Computed values

We ran DFT-HSE06 on MoCu2 (P4/mmm) and found that its calculated energy band gap is 0.00 eV.
We ran HSE06+D3(BJ) on CoAsO4 (#12) (pressure: 6 GPa) and found that its calculated energy band gap is 4.26 eV.
When LiRhS2 (#164) (under +1.5% shear between [0001] and [1-100]) is calculated with DD-r2SCANH+SOC, the calculated energy band gap is 1.66 eV.
We ran DFT-HSE06 on Pb2BiNbO6 (R3) (on the lattice of Sn2BiNbO6) and found that its calculated energy band gap is 3.15 eV.
We ran MS0 on red zinc diphosphide (under +1.5% shear between [001] and [100]) and found that its calculated energy band gap is 1.98 eV. In the lab, unstrained ZnP2 (P41212) shows a band gap of 2.21 eV (optical spectra).
We ran AM05 on YZrSn4 (#216) and found that its calculated energy band gap is 0.00 eV.
We ran DFT-PBEsol on Ta2FeZn3 (R-3m) (on the lattice of Zr2FeZn3) and found that its calculated energy band gap is 0.00 eV.
When ordered MgS0.5Te0.5 (#156) (ε_biax = +0.75% in the (0001) plane) is calculated with CAM-B3LYP, the calculated energy band gap is 5.09 eV.
When In3GaAl2N6 (P3m1) (+2.4% biaxial strain in the (0001) plane, other dimensions held) is calculated with optPBE-vdW, the calculated energy band gap is 0.39 eV.
When alpha-beryllium monoxide (-1% axial strain in the [1-100] direction) is calculated with evGW0@r2SCAN, the calculated energy band gap is 11.25 eV. In the lab, unstrained BeO (P63mc) shows a band gap of 10.6 eV.
When Mg4IrCu (#97) (pressure: 5 GPa) is calculated with HISS, the calculated energy band gap is 0.00 eV.
We ran DFT-HSE06 on MgGa2O3Se (#1) and found that its calculated energy band gap is 3.39 eV.
We ran HISS on HfPtPd2 (#139) and found that its calculated energy band gap is 0.00 eV.
We ran DFT-HSE06 on Ta2Au (#140) and found that its calculated energy band gap is 0.00 eV.
When Ru2Ni (#139) is calculated with r2SCAN+rVV10, the calculated energy band gap is 0.00 eV.
When CsNaPdH2 (#107) is calculated with DFT-PBEsol, the calculated energy band gap is 0.36 eV.
When V5Mo (P-3m1) (-1.2% biaxial strain in the (0001) plane) is calculated with HISS (remark: doubtful: it relaxed to a cell whose proportions differ from the given one's by over 8%), the calculated energy band gap is 0.00 eV.
When MgCdHg2Se4 (Pm) is calculated with DFT-r2SCAN, the calculated energy band gap is 0.65 eV.
We ran GFN1-xTB (tight binding) on β-Si3N4 (P63/m) (+2% uniaxial strain along [0001]) and found that its calculated energy band gap is 5.06 eV. Experiment gives unstrained Si3N4 (amorphous) a band gap of 5.0 eV (stoichiometric).
When ordered Ga0.5Al0.5P0.5Sb0.5 (#115) (pressure: 1.5 GPa) is calculated with DFT (LDA), the calculated energy band gap is 0.37 eV.
We ran revPBE0 on BaCu2GeS4 (#152) and found that its calculated energy band gap is 3.22 eV. When it is measured, the band gap is 2.49 eV (UV-vis diffuse reflectance).
When Cd4SnTe5 (#160) (constrained to the Cd4ZnTe5 lattice) is calculated with r2SCANh+SOC, the calculated energy band gap is 1.25 eV.
We ran DFT (LDA) on Ti2ZnPb (P4/mmm) (on the lattice of Ti2ZnGa) and found that its calculated energy band gap is 0.00 eV.
When FeV (#221) (ε_biax = -1% in the (001) plane) is calculated with DFT-r2SCAN (remark: doubtful), the calculated energy band gap is 0.00 eV.